Simulation summary

Crystal, Symmetry, System, Method, Remark, Result, measured
CaMn2As2 (calcium manganese arsenide), P-3m1, -, PBEsol, not the ground state, density of states N(E) averaged over approximately E_F ± 0.2 eV 0.681 states/eV per atom; DOS spin polarization near E_F 9.69 %; maximum atom-resolved spin moment 2.224 Bohr magnetons; spin-orbit-induced magnetic anisotropy energy (positive for an easy axis) -0.144 meV atom⁻¹; K_MCA (> 0 for an easy axis) -1.271 MJ/m³; μ_orb of the most magnetic element 0.020 Bohr magnetons, -
intermetallic Au2CuPd7Sn2, Cm, -, HSE03+SOC, -, calculated electronic band gap 0.00 eV, -
intermetallic Sr4AuZn3, Pmm2, "(001) biaxial strain, ε = -3%", vdW-DF-C09, -, atomic volume 28.2 Å³/atom, -
Ti4InCN2, P-6m2, on the lattice of Ti4AlCN2, r2SCAN, -, calculated electronic band gap 0.00 eV, -
Cr5Co3, Cmmm, -, MACE-MPA-0 (machine-learned potential), -, ΔH_f 0.12 eV per atom, -
intermetallic Pt3CuNiAl3, I4mm, -, PBEsol, -, calculated electronic band gap 0.00 eV, -
TlPbBr3 (thallium lead bromide), Pm-3m, -, LAK, doubtful: it includes the strain energy of another functional's geometry, ΔH_f -1.16 eV per atom, -
In4GaAs5 (indium gallium arsenide), I-4, constrained to the In4GaP5 lattice, HSE06, -, calculated electronic band gap 1.21 eV, "In0.8Ga0.2As (alloy, zinc blende, F-43m): band gap = 0.52 eV (film, 300 K, photoluminescence)"
Pb2SeTe, P3m1, -, r2SCAN, -, calculated electronic band gap 1.32 eV, "PbSe0.5Te0.5 (alloy, Fm-3m): band gap = 0.3 eV (300 K, optical gap)"
Pt3Al5, Cmmm, -, PBEsol, -, atomic volume 14.5 Å³/atom, -
intermetallic Al2Mo5, R-3m, -, MS0, -, density of states N(E) averaged over approximately E_F ± 0.2 eV 0.823 states/eV per atom, -
Cs2PdTeO6, P-3m1, -, HSE06, -, atomic volume 19.6 Å³/atom, -
YScNb3C4 (yttrium scandium niobium carbide), Cm, "(001) biaxial strain, ε = -2.4%", r2SCAN, -, largest Sc–ligand distance in the first coordination shell 2.466 Å; lattice strain perpendicular to the (001) planes 1.413 %, -
Rb2AgCoCl6, P-3m1, -, PBEsol, -, calculated lowest direct bandgap 0.835 eV, -
Cd3CaO4 (cadmium calcium oxide), Cmmm, "(001) biaxial strain, ε = +1%", MS-B86bl, -, strain energy per atom 1.568 meV atom⁻¹; average of the two in-plane principal stresses (tension taken as positive) 1.913 GPa, -
KAgCl3 (potassium silver chloride), R-3c, "(0001) biaxial strain, ε = +1.6%", LDA, -, atomic volume 23.5 Å³/atom, -